Computed values

Ba3N2 [R-3c] | DFT (PBEsol) (remark: without LO-TO splitting) | highest optical phonon frequency at Γ: 348 cm^-1
B-type Sc2O3 [C2/m], -1.5% uniaxial strain along [001] | HSE06 hybrid DFT | calculated min. direct gap: 5.534 eV; vs experiment: unstrained Sc2O3 (Ia-3): band gap = 6.0 eV (approximate)
V2MoS5Te [P3m1] | rVV10 | average volume per atom: 19 Å3/atom
Cr1 Mo3 V6 [Amm2, #38] | PET-OMat-S (machine-learned potential) | Voigt–Reuss–Hill shear modulus: 34.97 GPa | Hill Young's modulus EH: 99.22 GPa | largest normal-mode wavenumber at the simulation cell's Brillouin-zone center: 288.6 cm^-1 | mixing energy relative to V3Cr2 and V3Mo2 in the I4/mmm structure: 14.23 meV per atom | Hill-averaged Poisson ratio: 0.419 | polycrystalline longitudinal sound velocity: 5.693 km/s
Mn1 Te1 [Cmc2_1, #36], +1.2% (100) biaxial strain | HSE06 hybrid DFT | magnetic moment: 0.0 Bohr magnetons per atom
Ti2AuC MAX phase | DFT-LDA | density of states within about 0.2 eV of the Fermi energy: 0.782 states/eV per atom
Al1 Ge1 Y1 [P2_1/m, #11] | PET-MAD-S 1.6 (machine-learned potential) | average volume per atom: 20 Å3/atom; vs experiment: Al1 Ge1 Y1 (Cmcm): volume = 20.31 Å³/atom (diffraction)
B3PAsSb [P3m1], -1.6% uniaxial strain along [0001] | r2SCAN meta-GGA | E_strained − E_unstrained: 3.945 meV per atom | σ (uniaxial, tension positive): -5.429 GPa
MgTi2Ta [Cmmm] | BEEF-vdW | ΔHf: 0.1 eV/atom
HfSnS4 [C2/m] | rev-vdW-DF2 (remark: doubtful) | density of states within about 0.2 eV of the Fermi energy: 0.124 states/eV per atom
Ag1 As4 Li3 Sr4 [Imm2, #44] | PET-MAD-S 1.6 (machine-learned potential) | ΔHf: -1.2 eV/atom
ramsdellite-type TiO2, under 5 GPa pressure | DFT (PBEsol) (remark: without LO-TO splitting) | highest optical phonon frequency at Γ: 875 cm^-1; vs experiment: TiO2 (rutile, P42/mnm) at ambient pressure: highest zone-centre phonon = 826 cm⁻¹ (single crystal, B2g mode)
CaCo2SiSb [I4mm], +2.4% biaxial strain in the (001) plane | r2SCAN meta-GGA | density of states within about 0.2 eV of the Fermi energy: 0.695 states/eV per atom | E_strained − E_unstrained: 9.940 meV per atom | mean in-plane stress σ∥ (positive = tensile): 3.757 GPa
Cu3 Ni2 P6 Pd1 [R-3, #148] | DFT (PBEsol) | density of states within about 0.4 eV of the Fermi energy: 0.378 states/eV per atom | Voigt–Reuss–Hill shear modulus: 28.14 GPa | Hill Young's modulus EH: 79.26 GPa | largest normal-mode wavenumber at the simulation cell's Brillouin-zone center: 346.3 cm^-1 | mixing energy relative to NiCuP2 and PdCuP2 in the P-3m1 structure: 13.18 meV per atom | Hill-averaged Poisson ratio: 0.408
Ba2 Ca1 Cd1 Se4 [P2/m, #10] | MN15-L | calculated energy gap: 2.1 eV
Al3 As4 In3 P2 [P3m1, #156] | r2SCAN meta-GGA (remark: without LO-TO splitting) | highest optical phonon frequency at Γ: 435 cm^-1
Rh2 Ta1 Zn1 [P4/mmm, #123] | HISS | lowest Γ-point phonon frequency excluding acoustic modes (imaginary reported as negative): 87.01 cm^-1
Au6 Ga1 Hf3 Zn2 [Immm, #71] | DFT (PBEsol) | average volume per atom: 17 Å3/atom
Mo3 Ta1 Ti2 [Cmmm, #65] | r2SCAN meta-GGA | longest center-to-vertex distance in the Ta coordination polyhedron: 2.766 Å
LiRhSe2 [R-3m] | PET-OMAD-S (machine-learned potential) (remark: without LO-TO splitting) | highest optical phonon frequency at Γ: 228 cm^-1
As2 Ca1 Sr1 Zn1 [Cmc2_1, #36], (100) plane strained biaxially by +1.6%, remaining dimensions unchanged | HSE06 hybrid DFT | calculated energy gap: 1.3 eV
Cu2 Ga1 Ni2 Zr1 [Imm2, #44], +1% (001) biaxial strain | DFT (PBEsol) (remark: without LO-TO splitting) | highest optical phonon frequency at Γ: 370 cm^-1
Bi1 Se4 Ta1 [I4_1/a, #88] | r²SCAN+D3(BJ)-ATM | average volume per atom: 27 Å3/atom
Mo1 N2 Ti2 V1 [Imm2, #44], [001] axis strained uniaxially by -2% | r2SCAN meta-GGA | lowest Γ-point phonon frequency excluding acoustic modes (imaginary reported as negative): 158.6 cm^-1